DFT results

| Formula | Space group | System | experiment | Method | Remark | Result |
|---|---|---|---|---|---|---|
| SrLaIr | P3m1 | - | - | vdW-DF-cx | - | density of states within about 0.4 eV of the Fermi level 0.507 states/eV per atom |
| CaPdZnGa | R3m | (112̄0)-oriented surface, 6.5 Å slab | - | mBEEF | - | density of states within about 0.2 eV of the Fermi level 0.444 states/eV per atom |
| RuPt₈ | I4/mmm | (110)-oriented surface, 11.7 Å slab | - | GAM | - | work function 5.4 eV |
| Y₄InGaO | Pm | - | - | SevenNet-l3i5 (machine-learned potential) | - | formation energy -1.1 eV/atom |
| Co5BSi2 | I4/mcm | (101) surface, 7.7 Å film | - | GGA-PBEsol | - | net magnetic moment 0.4 μB/atom |
| ZnBF₅ | C2/c | point defect Bi_Zn, 1 in every 4 substituted | - | TM | - | calculated widest gap near the Fermi level 3.393 eV; calculated gap between filled and empty levels 1.265 eV |
| Fr₂SnI₄ | - | (100) slab, around 12 Å in thickness, indices relative to the ordered structure's axes, outermost I exchanged for Cl | - | GGA-PBEsol | - | ionization energy 4.6 eV |
| Ag₅F₄Br | I4/m | (100)-oriented surface, 11.7 Å slab | - | HSE | - | calculated smallest direct gap 2.202 eV |
| WMoSTe3 | P3m1 | Sb substituting for S (next to 3 Mo), 1 in 6 | - | r2SCAN+rVV10 | - | lattice constant a 3.465 Å; lattice constant c 27.63 Å; mean distance from the doped site to its 3 nearest neighbours 2.772 Å; change in volume per atom 1.446 % |
| C40 TaSi2 | P6422 | - | volume 14.47 Å³/atom (diffraction) | HSEsol | - | volume 14 Å³/atom |
| Pt₅In₂ | Cccm | (110)-oriented surface, 11.9 Å slab | - | r²SCAN | - | surface energy 1.3 J/m2 |
| Sc₃InO | Pm3̄m | - | - | r²SCAN | - | density of states within about 0.4 eV of the Fermi level 0.691 states/eV per atom |
| SrCuGe | P6̄m2 | point defect V_Cu⁰, 24-atom supercell, elemental reference states | - | PET-OMat-S (machine-learned potential) | - | formation energy 0.7 eV |
| MgPbSSe | P-6m2 | (11-20) surface, 6.0 Å film | - | SCAN | doubtful: it includes the strain energy of another functional's geometry | surface energy 0.6 J/m2 |
| In₂Ga₄Te₃S₃ | - | 2D sheet | - | GGA-PBEsol | doubtful | electron affinity 4.2 eV |
| Pt₄Ag | C2/m | - | - | r²SCAN | - | volume 16 Å³/atom |
| HfN | P6₃/mmc | (101̄0)-oriented surface, 10.8 Å slab | - | r2SCAN+D3(BJ) | doubtful: it includes the strain energy of another functional's geometry | surface energy 2.6 J/m2 |
| ZrTiO4 | C2/m | (001) surface, 14.4 Å film | - | rigid-ion Morse (force field) | - | surface energy 2.5 J/m2 |
| Ti3InN | C2/m | Pb substituting for In, 1 in 6 | - | LDA | doubtful: it includes the strain energy of another functional's geometry | substitution energy 0.2 eV |
| ScRhCoIn | F4̄3m | (110)-oriented surface, 4.4 Å slab | - | GGA-PBEsol | - | surface energy 1.6 J/m2 |
| Sc₂CoSnO₆ | R3 | - | - | PBEsol+DMFT | - | largest lasting moment of a d shell in the paramagnet 2.874 μB; largest instantaneous moment of a d shell 2.900 μB |
| LaYCo2 | Amm2 | neutral Co-on-Y antisite, 28-atom cell, from the pure elements | - | GGA-PBEsol | - | formation energy 2.3 eV |
| Ta3Ru | Fm-3m | - | - | r²SCAN | - | density of states within about 0.4 eV of the Fermi level 0.625 states/eV per atom |
| hexagonal close-packed Ti | - | point defect Ir_Ti, 1 in every 36 substituted | - | optPBE-vdW | - | substitution energy -1.3 eV |
| ZrTiMo2C4 | C2/m | (010) surface, 7.7 Å film | - | GGA-PBEsol | - | surface energy 3.2 J/m2 |
| YTiSi2O7 | C2 | - | - | GGA-PBEsol | - | calculated widest gap near the Fermi level 3.556 eV; calculated gap between filled and empty levels 0.266 eV |
| Zn5SSe3Te | R3m | - | - | r²SCAN | - | calculated widest gap near the Fermi level 0.868 eV; calculated gap between filled and empty levels 0.868 eV |
| TiNbRu₂ | P4/mmm | point defect Ta_Nb, 1 in every 8 substituted | - | optB88-vdW | doubtful: the cells may differ in a second way, such as a distortion that only some of them made, so their differences needn't come from the stated change | density of states within about 0.4 eV of the Fermi level 0.793 states/eV per atom |
| Sr2CdSb2 | Cmc21 | (010) surface, 8.8 Å film | - | HSE | - | ionization energy 3.2 eV |
| cattierite (CoS₂) | - | (001)-oriented surface, 8.1 Å slab | - | GGA-PBEsol | - | mean distance to the nearest neighbour 2.171 Å; distance between the film's outermost nuclei 6.660 Å; shortest distance between two atoms 2.141 Å |
| Sr2CuB2O6 | P21/c | neutral Cu-on-Sr antisite, 44-atom cell | - | DSH | doubtful | calculated widest gap near the Fermi level 6.169 eV |
| Zr₄GaN₃ | P6₃/mmc | point defect V_Ga⁰, 48-atom supercell, elemental reference states | - | HSE | doubtful: it includes the strain energy of another functional's geometry | formation energy 3.3 eV |